Boltzmann equation in r²SCAN predicts that β-SiC (temperature: 300, grain: 20) has a mean lattice thermal conductivity at 300 K by the Boltzmann equation in r2SCAN of 491.78 W/(m K), a lattice thermal conductivity in its worst direction at 300 K by the Boltzmann equation in r2SCAN of 491.78 W/(m K), a ratio of the best direction's lattice thermal conductivity to the worst's at 300 K by the Boltzmann equation in r2SCAN of 1.00, a mean width of the phonons, as a share of their frequency, at 300 K by the Boltzmann equation in r2SCAN of 0.13 %, a share of the lattice thermal conductivity that is tunnelling between modes at 300 K by the Boltzmann equation in r2SCAN of 0.67 % and a mean lattice thermal conductivity in grains of 20 nm at 300 K by the Boltzmann equation in r2SCAN of 37.52 W/(m K). Experimentally, it has a thermal conductivity of 5 W/(cm K), or 500 W/(m K) (3C, 298 K).
Boltzmann equation in r²SCAN predicts that Ag2CdSiTe4 (I-4) (temperature: 300) has a mean lattice thermal conductivity at 300 K by the Boltzmann equation in r2SCAN of 1.02 W/(m K), a lattice thermal conductivity in its worst direction at 300 K by the Boltzmann equation in r2SCAN of 1.02 W/(m K), a ratio of the best direction's lattice thermal conductivity to the worst's at 300 K by the Boltzmann equation in r2SCAN of 1.01, a mean width of the phonons, as a share of their frequency, at 300 K by the Boltzmann equation in r2SCAN of 4.94 % and a share of the lattice thermal conductivity that is tunnelling between modes at 300 K by the Boltzmann equation in r2SCAN of 9.00 %.
Boltzmann equation in r²SCAN predicts that Sr2CeHfO6 (P21/c) (temperature: 300) has a mean lattice thermal conductivity at 300 K by the Boltzmann equation in r2SCAN of 3.19 W/(m K), a lattice thermal conductivity in its worst direction at 300 K by the Boltzmann equation in r2SCAN of 3.08 W/(m K), a ratio of the best direction's lattice thermal conductivity to the worst's at 300 K by the Boltzmann equation in r2SCAN of 1.10, a mean width of the phonons, as a share of their frequency, in r2SCAN at 300 K of 3.4 % and a share of the lattice thermal conductivity that is tunnelling between modes at 300 K by the Boltzmann equation in r2SCAN of 15.67 %.
Boltzmann equation in r²SCAN gives AgCu2PSe4 (I-42m) (temperature: 300) a mean lattice thermal conductivity at 300 K by the Boltzmann equation in r2SCAN of 0.66 W/(m K), a lattice thermal conductivity in its worst direction at 300 K by the Boltzmann equation in r2SCAN of 0.50 W/(m K), a ratio of the best direction's lattice thermal conductivity to the worst's at 300 K by the Boltzmann equation in r2SCAN of 1.47, a mean width of the phonons, as a share of their frequency, at 300 K by the Boltzmann equation in r2SCAN of 6.79 % and a share of the lattice thermal conductivity that is tunnelling between modes at 300 K by the Boltzmann equation in r2SCAN of 22.96 %.
Boltzmann equation in r²SCAN predicts that ZnGaAlO4 (Imma) (temperature: 300) has a mean lattice thermal conductivity at 300 K by the Boltzmann equation in r2SCAN of 24.20 W/(m K), a lattice thermal conductivity in r2SCAN at 300 K in the worst direction of 23.5 W/(m K), a ratio of the best direction's lattice thermal conductivity to the worst's at 300 K by the Boltzmann equation in r2SCAN of 1.07, a mean width of the phonons, as a share of their frequency, at 300 K by the Boltzmann equation in r2SCAN of 1.20 % and a share of the lattice thermal conductivity that is tunnelling between modes at 300 K by the Boltzmann equation in r2SCAN of 1.81 %.
Boltzmann equation in r²SCAN predicts that MgZnBr4 (I4_1cd) (temperature: 300) has a mean lattice thermal conductivity at 300 K by the Boltzmann equation in r2SCAN of 0.25 W/(m K), a lattice thermal conductivity in its worst direction at 300 K by the Boltzmann equation in r2SCAN of 0.22 W/(m K), a ratio of the best direction's lattice thermal conductivity to the worst's at 300 K by the Boltzmann equation in r2SCAN of 1.42, a mean width of the phonons, as a share of their frequency, in r2SCAN at 300 K of 4.5 % and a share of the lattice thermal conductivity that is tunnelling between modes in r2SCAN at 300 K of 53 %.
Boltzmann equation in r²SCAN predicts that Rb4Ga4Ge19 (P-43n) (temperature: 300) has a mean lattice thermal conductivity at 300 K by the Boltzmann equation in r2SCAN of 4.28 W/(m K), a lattice thermal conductivity in its worst direction at 300 K by the Boltzmann equation in r2SCAN of 4.28 W/(m K), a ratio of the best direction's lattice thermal conductivity to the worst's at 300 K by the Boltzmann equation in r2SCAN of 1.00, a mean width of the phonons, as a share of their frequency, in r2SCAN at 300 K of 0.6 % and a share of the lattice thermal conductivity that is tunnelling between modes at 300 K by the Boltzmann equation in r2SCAN of 6.55 %.
Boltzmann equation in r²SCAN+rVV10 predicts that Zn2PI (Pna2_1) (temperature: 300) has a mean lattice thermal conductivity at 300 K by the Boltzmann equation in r2SCAN of 1.05 W/(m K), a lattice thermal conductivity in its worst direction at 300 K by the Boltzmann equation in r2SCAN of 1.00 W/(m K), a ratio of the best direction's lattice thermal conductivity to the worst's at 300 K by the Boltzmann equation in r2SCAN of 1.14, a mean width of the phonons, as a share of their frequency, in r2SCAN with dispersion forces at 300 K of 3.9 % and a share of the lattice thermal conductivity that is tunnelling between modes in r2SCAN with dispersion forces at 300 K of 20 %.
Boltzmann equation in r²SCAN+rVV10 predicts that B2OS2 (P6_3/mmc) (temperature: 300) has a mean lattice thermal conductivity at 300 K by the Boltzmann equation in r2SCAN of 51.68 W/(m K), a mean width of the phonons, as a share of their frequency, in r2SCAN with dispersion forces at 300 K of 1.0 % and a share of the lattice thermal conductivity that is tunnelling between modes at 300 K by the Boltzmann equation in r2SCAN of 0.00 %.
Boltzmann equation in r²SCAN gives Sn5TeS4 (Pnma) a mean lattice thermal conductivity at 300 K by the Boltzmann equation in r2SCAN of 1.15 W/(m K), a lattice thermal conductivity in its worst direction at 300 K by the Boltzmann equation in r2SCAN of 0.56 W/(m K), a ratio of the best direction's lattice thermal conductivity to the worst's at 300 K by the Boltzmann equation in r2SCAN of 3.20, a mean width of the phonons, as a share of their frequency, at 300 K by the Boltzmann equation in r2SCAN of 2.09 % and a share of the lattice thermal conductivity that is tunnelling between modes at 300 K by the Boltzmann equation in r2SCAN of 19.41 %.
Boltzmann equation in r²SCAN gives Dy3BiO3 (P-1) (temperature: 300) a mean lattice thermal conductivity at 300 K by the Boltzmann equation in r2SCAN of 3.74 W/(m K), a lattice thermal conductivity in its worst direction at 300 K by the Boltzmann equation in r2SCAN of 2.18 W/(m K), a ratio of the best direction's lattice thermal conductivity to the worst's at 300 K by the Boltzmann equation in r2SCAN of 2.13 and a mean width of the phonons, as a share of their frequency, in r2SCAN at 300 K of 1.1 %.
Boltzmann equation in r²SCAN+rVV10 predicts that PbPtS (P213) (temperature: 300) has a mean lattice thermal conductivity at 300 K by the Boltzmann equation in r2SCAN of 9.85 W/(m K), a lattice thermal conductivity in its worst direction at 300 K by the Boltzmann equation in r2SCAN of 9.85 W/(m K), a ratio of the best direction's lattice thermal conductivity to the worst's at 300 K by the Boltzmann equation in r2SCAN of 1.00, a mean width of the phonons, as a share of their frequency, at 300 K by the Boltzmann equation in r2SCAN of 0.40 % and a share of the lattice thermal conductivity that is tunnelling between modes at 300 K by the Boltzmann equation in r2SCAN of 1.00 %.
Boltzmann equation in r²SCAN gives TiGe2O6 (P4_2/mnm) (temperature: 300, grain: 20) a mean lattice thermal conductivity at 300 K by the Boltzmann equation in r2SCAN of 17.36 W/(m K), a lattice thermal conductivity in its worst direction at 300 K by the Boltzmann equation in r2SCAN of 15.86 W/(m K), a ratio of the best direction's lattice thermal conductivity to the worst's at 300 K by the Boltzmann equation in r2SCAN of 1.28, a mean width of the phonons, as a share of their frequency, at 300 K by the Boltzmann equation in r2SCAN of 1.67 %, a share of the lattice thermal conductivity that is tunnelling between modes at 300 K by the Boltzmann equation in r2SCAN of 4.34 % and a mean lattice thermal conductivity in r2SCAN at 300 K in grains of 20 nm of 6.9 W/(m K).
Boltzmann equation in r²SCAN predicts that PtSn2O6 (P4_2/mnm) (temperature: 300) has a mean lattice thermal conductivity at 300 K by the Boltzmann equation in r2SCAN of 35.30 W/(m K), a lattice thermal conductivity in r2SCAN at 300 K in the worst direction of 29.8 W/(m K), a ratio of the best direction's lattice thermal conductivity to the worst's at 300 K by the Boltzmann equation in r2SCAN of 1.56, a mean width of the phonons, as a share of their frequency, at 300 K by the Boltzmann equation in r2SCAN of 0.58 % and a share of the lattice thermal conductivity that is tunnelling between modes at 300 K by the Boltzmann equation in r2SCAN of 0.98 %.
Boltzmann equation in r²SCAN+rVV10 gives WSeS (P-6m2) (temperature: 300) a mean lattice thermal conductivity at 300 K by the Boltzmann equation in r2SCAN of 76.98 W/(m K), a mean width of the phonons, as a share of their frequency, in r2SCAN with dispersion forces at 300 K of 0.2 % and a share of the lattice thermal conductivity that is tunnelling between modes at 300 K by the Boltzmann equation in r2SCAN of 0.00 %.
Boltzmann equation in r²SCAN gives AlN (F-43m) (temperature: 300, grain: 20) a mean lattice thermal conductivity at 300 K by the Boltzmann equation in r2SCAN of 312.79 W/(m K), a lattice thermal conductivity in its worst direction at 300 K by the Boltzmann equation in r2SCAN of 312.79 W/(m K), a ratio of the best direction's lattice thermal conductivity to the worst's at 300 K by the Boltzmann equation in r2SCAN of 1.00, a mean width of the phonons, as a share of their frequency, at 300 K by the Boltzmann equation in r2SCAN of 0.18 %, a share of the lattice thermal conductivity that is tunnelling between modes at 300 K by the Boltzmann equation in r2SCAN of 0.56 % and a mean lattice thermal conductivity in r2SCAN at 300 K in grains of 20 nm of 39.7 W/(m K). Experimentally, AlN (wurtzite, P63mc) has a thermal conductivity of 180 W/(m K) (ceramic).
Boltzmann equation in r²SCAN gives Ga3AlN4 (P-43m) (temperature: 300) a mean lattice thermal conductivity at 300 K by the Boltzmann equation in r2SCAN of 126.66 W/(m K), a lattice thermal conductivity in r2SCAN at 300 K in the worst direction of 127 W/(m K), a ratio of the best direction's lattice thermal conductivity to the worst's at 300 K by the Boltzmann equation in r2SCAN of 1.00, a mean width of the phonons, as a share of their frequency, at 300 K by the Boltzmann equation in r2SCAN of 0.35 % and a share of the lattice thermal conductivity that is tunnelling between modes at 300 K by the Boltzmann equation in r2SCAN of 0.58 %.
Boltzmann equation in r²SCAN+rVV10 predicts that olivine-type Mg2SnSe4 (temperature: 300) has a mean lattice thermal conductivity at 300 K by the Boltzmann equation in r2SCAN of 2.23 W/(m K), a lattice thermal conductivity in its worst direction at 300 K by the Boltzmann equation in r2SCAN of 1.57 W/(m K), a ratio of the best direction's lattice thermal conductivity to the worst's at 300 K by the Boltzmann equation in r2SCAN of 1.81, a mean width of the phonons, as a share of their frequency, in r2SCAN with dispersion forces at 300 K of 2.9 % and a share of the lattice thermal conductivity that is tunnelling between modes in r2SCAN with dispersion forces at 300 K of 9.00 %.
Boltzmann equation in r²SCAN+rVV10 predicts that Sr4Sb2Te (I-42d) (temperature: 300) has a mean lattice thermal conductivity at 300 K by the Boltzmann equation in r2SCAN of 1.58 W/(m K), a lattice thermal conductivity in its worst direction at 300 K by the Boltzmann equation in r2SCAN of 1.54 W/(m K), a ratio of the best direction's lattice thermal conductivity to the worst's at 300 K by the Boltzmann equation in r2SCAN of 1.08, a mean width of the phonons, as a share of their frequency, at 300 K by the Boltzmann equation in r2SCAN of 1.41 % and a share of the lattice thermal conductivity that is tunnelling between modes at 300 K by the Boltzmann equation in r2SCAN of 13.99 %.
Boltzmann equation in r²SCAN+rVV10 predicts that Cu3VSe4 (P-43m) (temperature: 300, grain: 50) has a mean lattice thermal conductivity at 300 K by the Boltzmann equation in r2SCAN of 7.74 W/(m K), a lattice thermal conductivity in its worst direction at 300 K by the Boltzmann equation in r2SCAN of 7.74 W/(m K), a ratio of the best direction's lattice thermal conductivity to the worst's at 300 K by the Boltzmann equation in r2SCAN of 1.00, a mean width of the phonons, as a share of their frequency, at 300 K by the Boltzmann equation in r2SCAN of 1.25 %, a share of the lattice thermal conductivity that is tunnelling between modes at 300 K by the Boltzmann equation in r2SCAN of 0.89 % and a mean lattice thermal conductivity in r2SCAN with dispersion forces at 300 K in grains of 50 nm of 2.7 W/(m K). As measured, it has a thermal conductivity of 5.79 W/(m K) (295 K, home-made apparatus).
Boltzmann equation in r²SCAN predicts that Ca2Pt3O8 (R-3m) (temperature: 300) has a mean lattice thermal conductivity at 300 K by the Boltzmann equation in r2SCAN of 26.97 W/(m K), a lattice thermal conductivity in its worst direction at 300 K by the Boltzmann equation in r2SCAN of 16.05 W/(m K), a ratio of the best direction's lattice thermal conductivity to the worst's at 300 K by the Boltzmann equation in r2SCAN of 2.02, a mean width of the phonons, as a share of their frequency, at 300 K by the Boltzmann equation in r2SCAN of 0.65 % and a share of the lattice thermal conductivity that is tunnelling between modes at 300 K by the Boltzmann equation in r2SCAN of 0.82 %.
Boltzmann equation in r²SCAN gives ScNb3O6 (P6_322) (temperature: 300) a mean lattice thermal conductivity at 300 K by the Boltzmann equation in r2SCAN of 26.13 W/(m K), a lattice thermal conductivity in its worst direction at 300 K by the Boltzmann equation in r2SCAN of 11.65 W/(m K), a ratio of the best direction's lattice thermal conductivity to the worst's at 300 K by the Boltzmann equation in r2SCAN of 2.86, a mean width of the phonons, as a share of their frequency, at 300 K by the Boltzmann equation in r2SCAN of 0.66 % and a share of the lattice thermal conductivity that is tunnelling between modes at 300 K by the Boltzmann equation in r2SCAN of 1.57 %.
Boltzmann equation in r²SCAN predicts that VO (P6_3/mmc) (temperature: 300, grain: 20) (remark: without scattering by spins) has a mean lattice thermal conductivity at 300 K by the Boltzmann equation in r2SCAN of 61.80 W/(m K), a lattice thermal conductivity in its worst direction at 300 K by the Boltzmann equation in r2SCAN of 61.26 W/(m K), a ratio of the best direction's lattice thermal conductivity to the worst's at 300 K by the Boltzmann equation in r2SCAN of 1.03 and a mean lattice thermal conductivity in r2SCAN at 300 K in grains of 20 nm of 14.1 W/(m K).
Boltzmann equation in r²SCAN gives Ca3N2 (Pbca) (temperature: 300) a mean lattice thermal conductivity at 300 K by the Boltzmann equation in r2SCAN of 4.47 W/(m K), a lattice thermal conductivity in its worst direction at 300 K by the Boltzmann equation in r2SCAN of 4.16 W/(m K), a ratio of the best direction's lattice thermal conductivity to the worst's at 300 K by the Boltzmann equation in r2SCAN of 1.18, a mean width of the phonons, as a share of their frequency, in r2SCAN at 300 K of 2.3 % and a share of the lattice thermal conductivity that is tunnelling between modes in r2SCAN at 300 K of 15 %.